Computed values

* SrCaNCl (P-3m1): SG4 (remark: without LO-TO splitting) ω_max(Γ) 475 cm⁻¹
* InS (Pnnm), -3.6% biaxial strain in the (100) plane: GGA-PBEsol calculated min. direct gap 1.724 eV [experiment: unstrained InS (Pnnm): smallest direct gap 2.45 eV (single crystal, 290 K, electroreflectance)]
* cubic CaSiO3 perovskite, +3% biaxial strain in the (110) plane: DFT-LDA (remark: without LO-TO splitting) ω_max(Γ) 741 cm⁻¹
* AgInCl4 (I-4): DFT-LDA conduction-band effective mass 0.40 mₑ